r2SCAN+SOC gives orthorhombic ScZnGaAl (Pmmm) a N(E) within ~0.2 eV of E<sub>F</sub> of 0.280 states/eV per atom and a Fermi-surface average of v<sub>F</sub> of 8.134 10⁵ m/s.

PBEsol gives monoclinic BaLaH<sub>5</sub> (C2/c) an E<sub>f</sub> of -0.48 eV atom⁻¹.

HSE06 gives tetragonal Cd2AsI (I-42d) (at the lattice parameters of Cd2AsBr) a computed lowest direct bandgap of 1.579 eV.

r2SCAN gives hexagonal Zr<sub>2</sub>CSb (P6<sub>3</sub>/mmc) a V/N of 18.0 A^3/atom.

LDA+SOC predicts that MgSiPSb (I212121) has a direction-averaged hole mass m<sub>h</sub> (harmonic mean) of 0.218 m₀.

r2SCAN gives tetragonal Nb<sub>3</sub>Cu<sub>2</sub>Al (P4/mmm) an e-ph resistivity at 300 K (I ∥ ab) of 14.02 μΩ-cm, a c-axis electron-phonon resistivity at 300 K of 77.07 μΩ-cm, an electron-phonon interaction constant lambda of 0.443 and an electron mean free path at 300 K of 6.240 nm.

r2SCAN gives Cr3Si-type Nb<sub>3</sub>Rh (+1% [110] uniaxial strain, lateral dimensions fixed) a mean nearest-neighbour distance of 2.656 angstrom, a smallest first-neighbour distance of niobium of 2.574 angstrom and a longest Nb bond length in the first coordination shell of 3.175 angstrom.

HSE06 gives hexagonal ordered MoAs<sub>0.4</sub>P<sub>0.6</sub> (P-6m2) a N(E) within ~0.2 eV of E<sub>F</sub> of 0.328 states/eV per atom.

mBJ predicts that monoclinic InGaBAlP<sub>4</sub> (Pm) (under uniaxial strain of -3.6% in the [001] direction) has a computed band gap of 1.23 eV.

r2SCAN predicts that tetragonal VRh<sub>2</sub>Pt (P4/mmm) has an E<sub>f</sub> of -0.47 eV atom⁻¹.

GFN1-xTB (tight binding) predicts that monoclinic MoSi<sub>3</sub>C<sub>4</sub> (Cm) has a V/N of 12.0 A^3/atom.

r2SCAN+rVV10 predicts that orthorhombic BeCdSSe (Pmm2) has a CBM effective mass of 0.21 m₀.

revTPSS gives trigonal MgZn<sub>2</sub>SeTe<sub>2</sub> (P3m1) (under uniaxial strain of +1.2% in the [0001] direction) a V/N of 28.1 A^3/atom.

HISS+SOC predicts that tetragonal HfCu<sub>2</sub> (I4/mmm) has a N(E) within ~0.2 eV of E<sub>F</sub> of 0.227 states/eV per atom and a Fermi-surface average of v<sub>F</sub> of 3.637 10⁵ m/s.

r2SCAN predicts that orthorhombic Ti<sub>3</sub>Mo (Immm) (lattice parameters set to V<sub>3</sub>Mo values) has an electron-phonon interaction constant lambda of 1.198 and an electron mean free path at 300 K of 1.823 nm.

mBEEF gives MoP2 (Fd-3m) an E<sub>f</sub> of 0.60 eV atom⁻¹.

PET-OMAD-S (machine-learned potential) predicts that tetragonal LaRh<sub>2</sub>Si<sub>2</sub>N (I4/mmm) (+4.5% biaxial strain parallel to (100), zero out-of-plane strain) has a lowest ω<sub>opt</sub>(Γ) (< 0 if imaginary) of 49.40 cm⁻¹.

HSE06 gives tetragonal ScMo<sub>2</sub>Si<sub>2</sub> (P4/mbm) a computed band gap of 0.00 eV.

PBEsol predicts that orthorhombic Ba<sub>3</sub>Cu<sub>2</sub>O<sub>5</sub> (Immm) has a bulk modulus B of 100 GPa.

DD-RSH-CAM+SOC gives tetragonal PbHg<sub>2</sub>MgTe<sub>4</sub> (I-4) (lattice parameters set to CdHg<sub>2</sub>MgTe<sub>4</sub> values) a computed lowest direct bandgap of 1.873 eV.

HSE06 predicts that monoclinic PbMg<sub>2</sub>ZnSe<sub>4</sub> (Pm) (lattice parameters set to PbCd<sub>2</sub>ZnSe<sub>4</sub> values) has a computed lowest direct bandgap of 2.297 eV.

PBEsol predicts that rock-salt LaSb has a lattice parameter a of 6.450 angstrom, a ρ<sub>calc</sub> of 6.453 g/cm^3, a mean nearest-neighbour distance of 3.225 angstrom and an avg. distance from Sb to its 6 NNs of 3.225 angstrom. As measured, it has a = 6.47 Å (rock-salt).

HSE06 gives monoclinic ordered In<sub>0.5</sub>Al<sub>0.5</sub>P (C2/m) a computed band gap of 0.00 eV. Experiment gives In0.5Al0.5P (alloy, F-43m) a smallest direct gap of 2.69 eV (film, 5 K).

PBEsol predicts that orthorhombic TaZr<sub>3</sub>CN<sub>3</sub> (Pmm2) has a ρ<sub>calc</sub> of 9.087 g/cm^3, a mean nearest-neighbour distance of 2.241 angstrom, a lattice parameter a of 3.200 angstrom, a b of 4.530 angstrom, a lattice constant c of 6.412 angstrom and an average nearest-neighbor distance at the 6-coordinate Ta site of 2.239 angstrom.

r2SCAN gives trigonal Sb<sub>2</sub>AlP<sub>2</sub>As (P-3m1) an elastic modulus C<sub>33</sub> of 137.9 GPa, an elastic modulus C<sub>44</sub> of 60.22 GPa, a Poisson's ratio (Hill) of 0.275, a v<sub>L</sub> (polycrystal) of 5.166 km s⁻¹, a transverse elastic wave velocity in the polycrystal of 2.877 km s⁻¹ and an elastic-constant Debye temperature T<sub>D</sub> of 346.6 K.

r2SCAN predicts that orthorhombic Mo<sub>3</sub>Nb (Cmcm) has a V/N of 16.1 A^3/atom.

MACE-MPA-0 (machine-learned potential) predicts that GeAs2 (Pa-3) (remark: without LO-TO splitting) has a top zone-centre optical mode of 216 cm⁻¹.

r2SCAN predicts that monoclinic Y<sub>2</sub>S<sub>3</sub> (C2/m) (lattice parameters set to Sc<sub>2</sub>S<sub>3</sub> values) (remark: without LO-TO splitting) has a top zone-centre optical mode of 396 cm⁻¹.

PBEsol predicts that ScAlN2 (C2/m) (-1% uniaxial strain along [100]) has a computed band gap of 0.72 eV.

r2SCAN+rVV10 gives trigonal ZrSn<sub>3</sub>S<sub>3</sub>Se<sub>5</sub> (P3m1) a ρ<sub>calc</sub> of 5.202 g/cm^3, a mean nearest-neighbour distance of 2.644 angstrom, a lattice parameter a of 3.761 angstrom, a lattice constant c of 24.46 angstrom and an average nearest-neighbor distance at the 6-coordinate Zr site of 2.635 angstrom.

r2SCAN predicts that Cu2Ga2STe3 (C2) has a lowest ω<sub>opt</sub>(Γ) (< 0 if imaginary) of 63.31 cm⁻¹.

HSE06 gives monoclinic HfW<sub>2</sub>O<sub>8</sub> (C2/m) a computed band gap of 5.09 eV.